Simulation summary

* wurtzite CdSe: HSE06 hybrid DFT calculated minimum direct band gap 1.626 eV; vs experiment: band gap 1.8 eV (295 K)
* α-Ti [P63/mmc]: r2SCAN meta-GGA DOS near EF (about ±0.2 eV) 0.810 states/eV per atom
* cubic SnS2 [Fd-3m]: DFT (PBEsol) mean atomic volume 23 Å^3/atom
* 2H-PbI2 [P-3m1], -1.2% biaxial strain in the (0001) plane: PBEsol+D3(BJ) mean atomic volume 38 Å^3/atom; vs experiment: unstrained PbI2 (P-3m1): volume 41.79 Å³/atom (diffraction)
* monoclinic In3GaAl2N6 [Cm], biaxial ε∥ = -1.2%, (001) plane: DFT (PBEsol) unit-cell edge length a 12.09 Å, length of lattice vector b 3.278 Å, unit-cell edge length c 8.016 Å, theoretical density 5.966 g cm⁻³, average nearest-neighbor distance ⟨dNN⟩ 1.974 Å, smallest first-neighbour distance of indium 2.075 Å
* cubic Sr6N2BiAs [Fm-3m]: r2SCAN meta-GGA νH 0.175, longitudinal wave velocity of the polycrystalline aggregate 4.565 km/s, transverse wave speed cT in a polycrystalline solid 2.866 km/s, Debye temperature ΘD from the average sound velocity 311.0 K
* GeSiO4 [Cmmm]: revPBE calculated VBM–CBM gap 3.2 eV
* BaMoS4 [I41/a]: DFT (PBEsol) calculated VBM–CBM gap 0.9 eV
* rhombohedral Sn3SiO8 [R-3], biaxial ε∥ = -1.5%, (10-10) plane: HSE06@PBE calculated VBM–CBM gap 2.8 eV
* trigonal GeZnO2 [P3m1]: DFT (PBEsol) ΔEf -1.1 eV atom⁻¹
* rhombohedral MgZnO2 [R-3m], uniaxial strain ε = -0.5% along [11-20]: DFT (PBEsol) mean atomic volume 10 Å^3/atom
* trigonal La2YLuO6 [P3m1], biaxial ε∥ = -0.75%, (0001) plane: DFT (PBE) electron effective mass m* 1.13 m_e
* B1 GaAs: DFT-LDA DOS near EF (about ±0.2 eV) 0.532 states/eV per atom, ⟨vF⟩ 9.976 10⁵ m/s, energy relative to wurtzite 263.4 meV per atom
* W3Nb [Pm-3m]: DFT (PBE) ΔEf 0.5 eV atom⁻¹
* monoclinic Cr2Ti4O11 [C2/m]: PBE+U unit-cell edge length a 15.05 Å, length of lattice vector b 3.478 Å, unit-cell edge length c 10.20 Å, β angle of the conventional unit cell 130.1 °
* monoclinic Nb2O5 [P21/m], uniaxial strain ε = +1.2% along [100]: PBE+D3(BJ) (remark: doubtful) electron effective mass m* 1.00 m_e; vs experiment: unstrained Nb2O5 (phase not stated): electron mass 3 m_e (density-of-states)
* monoclinic Pb6SeTe5 [P2/m]: DFT (PBE) (remark: doubtful: it includes the strain energy of another functional's geometry) ΔEf -0.4 eV atom⁻¹
* cubic TiAs [Fm-3m]: DFT-LDA DOS near EF (about ±0.2 eV) 0.725 states/eV per atom, ⟨vF⟩ 4.574 10⁵ m/s, Voigt–Reuss–Hill shear modulus 73.50 GPa, VRH-averaged elastic modulus E 186.9 GPa, C11 330.7 GPa, C12 39.45 GPa
* tetragonal Ti2Ta2Ni2C [I-4m2]: DFT (PBE) calculated lowest unoccupied minus highest occupied band energy on the Brillouin-zone sampling grid (can exceed the band gap, 0 if smaller than 0.1 eV) 0.00 eV
* rhombohedral ScGaAl2O6 [R3]: SevenNet-l3i5 (machine-learned potential) C44 94.11 GPa, νH 0.285, longitudinal wave velocity of the polycrystalline aggregate 8.593 km/s, transverse wave speed cT in a polycrystalline solid 4.711 km/s, Debye temperature ΘD from the average sound velocity 732.3 K
* orthorhombic Ti2Ta2Si3Ge [Pmm2], biaxial ε∥ = +1.2%, (001) plane: DFT (PBEsol) mean atomic volume 15 Å^3/atom
* monoclinic WMo6CrN8 [Pm], biaxial ε∥ = +2%, (001) plane: r2SCAN meta-GGA calculated VBM–CBM gap 0.0 eV
* orthorhombic Ba2LaAg3O7 [Pmmm]: PET-OMat-S (machine-learned potential) mean atomic volume 16 Å^3/atom
* antifluorite Mg2Si: SevenNet-0 (machine-learned potential) bulk elastic modulus 54 GPa; vs experiment: bulk modulus 55 GPa
* orthorhombic TaNb7N8 [Fmm2], uniaxial strain ε = -1% along [001]: PET-MAD-S 1.6 (machine-learned potential) mean atomic volume 11 Å^3/atom
* trigonal NbWS3Se [P3m1]: r2SCAN meta-GGA (remark: doubtful: it includes the strain energy of another functional's geometry) ΔEf -1.0 eV atom⁻¹
* tetragonal Hf4CrN5 [I4/m]: MS2 (remark: doubtful: the cells may be in different spin or electronic states, so their differences needn't come from the stated change) DOS near EF (about ±0.2 eV) 0.328 states/eV per atom, degree of spin polarisation around EF -2.74 %, maximum local spin moment 1.983 Bohr magnetons
* orthorhombic GeS [Pnma], constrained to the GeSe lattice: rVV10 calculated VBM–CBM gap 1.4 eV; vs experiment: unstrained GeS (orthorhombic): band gap 1.6 eV (indirect)
* orthorhombic HfWSiGe [Pmmm]: PET-OMAD-S (machine-learned potential) wavenumber of the lowest-lying optical phonon at the Brillouin zone centre (negative if imaginary) -101.0 cm^-1
* monoclinic Sr3Ru2S7 [C2/m]: PET-OMat-S (machine-learned potential) bulk elastic modulus 62 GPa
* orthorhombic HfZrNi2Al2 [Amm2], biaxial ε∥ = +1%, (001) plane: DFT (PBEsol) first-shell Zr bond distance (max.) 3.003 Å, εzz (z normal to the (001) plane) -0.892 %
* hexagonal LiRuN [P63mc]: DFT (PBE) (remark: doubtful: the gap is so narrow that the bands may be inverted) electron effective mass m* 1.67 m_e